First-principles data

Mo4S4SeTe3 in Pm, +0.5% (001) biaxial strain
functional: r2SCAN+D3(BJ)
hole effective mass (harmonic mean over directions): 1.114 m0
strain energy E_s: 0.660 meV atom⁻¹
average in-plane stress (σ_xx + σ_yy)/2 (tensile > 0): 1.088 GPa

Pd3AlPb2Br2 in Imm2, at 1.5 GPa
functional: DFT (LDA)
average volume per atom: 21.6 Å^3/atom

Bi2SSeTe, freestanding sheet, biaxially strained in plane by -0.75%
functional: DFT-r2SCAN
remark: doubtful
ionization energy: 6.13 eV

RuSi2 in Fm-3m
functional: DFT-PBE
wavenumber of the lowest-lying optical phonon at the Brillouin zone centre (negative if imaginary): 248.2 1/cm

CeGdCuO4 in Cmcm
functional: DFT-HSE06
computed electronic band gap: 0.00 eV

Y2GeSiO7 in C2/m
functional: DFT-PBE
computed lowest direct bandgap: 4.591 eV

Janus SnSSe
functional: GW (G0W0 from PBE)
computed electronic band gap: 1.36 eV
measured: SnSSe (alloy, P-3m1): band gap 1.59 eV (nanostructure, diffuse reflectance)

CsK in Pm-3m, -2% biaxial strain in the (001) plane
functional: WC
average volume per atom: 91.7 Å^3/atom

ZrPtS2Se2, freestanding sheet
functional: HSE06@PBE
remark: doubtful
conduction band minimum below the vacuum level: 4.60 eV

Ta2NbVO10 in Pm, at 4.5 GPa
functional: DFT-r2SCAN
a: 3.882 Å
lattice constant b: 3.752 Å
length of lattice vector c: 12.62 Å
crystallographic density D_x: 6.011 g/cm^3
mean nearest-neighbor separation: 1.830 Å
shortest O–neighbor distance in the first coordination shell: 1.602 Å

HfTiSn2S8 in C2/m, shear strain of +4.5% between the [100] and [010] directions
functional: DFT-r2SCAN
strain energy E_s: 4.655 meV atom⁻¹
shearing stress (τ): 1.457 GPa

TiOsTe in F-43m
functional: DFT-PBEsol
average electron effective mass: 0.20 m0

RbLaRu2O6 in P4/mmm, using the KLaRu2O6 cell parameters
functional: DFT-PBE
electronic DOS in a window of about ±0.2 eV centered on the Fermi energy: 0.701 states/eV per atom
spin polarization near E_F: 11.96 %
largest atomic spin magnetic moment: 0.310 μ_B

HfWN2 in P-3m1, +1% biaxial strain in the (10-10) plane
functional: DFT-PBE
electronic DOS in a window of about ±0.2 eV centered on the Fermi energy: 0.210 states/eV per atom
mean Fermi speed: 4.150 10⁵ m/s

In3GaAlSb5 in Cm
functional: DFT-PBEsol
remark: doubtful: it includes the strain energy of another functional's geometry
E_f: -0.08 eV/atom

Co5Pd3 in C2/m, -1.5% strain applied along the [010] axis
functional: PET-OMat-S (machine-learned potential)
average volume per atom: 12.7 Å^3/atom

Eu3Pt4In4 in I-43m
functional: MACE-MPA-0 (machine-learned potential)
average volume per atom: 25.6 Å^3/atom

SbSeI in Pnma, -2.4% (100) biaxial strain
functional: PBE+D3(BJ)
maximum first-shell Sb–neighbour separation r_max: 3.132 Å
ε_zz (z normal to the (100) plane): 1.668 %

NbSe2Br2 in C2/m, +3.6% (001) biaxial strain
functional: DFT-PBE
average electron effective mass: 0.57 m0

MgAl3 in Cmmm, +3% (001) biaxial strain
functional: DFT-r2SCAN
remark: doubtful
strain energy E_s: 9.867 meV atom⁻¹

TiC2O6 in C222
functional: DFT-PBE
average volume per atom: 11.6 Å^3/atom

CaTiO2S in P4/mmm
functional: DFT-PBE
wavenumber of the lowest-lying optical phonon at the Brillouin zone centre (negative if imaginary): -265.7 1/cm

Mg2TiSiO6 in R3
functional: RPBE
hole effective mass (harmonic mean over directions): 1.780 m0

PtIrGeSi in Pmn21
functional: LAK
electronic DOS in a window of about ±0.2 eV centered on the Fermi energy: 0.125 states/eV per atom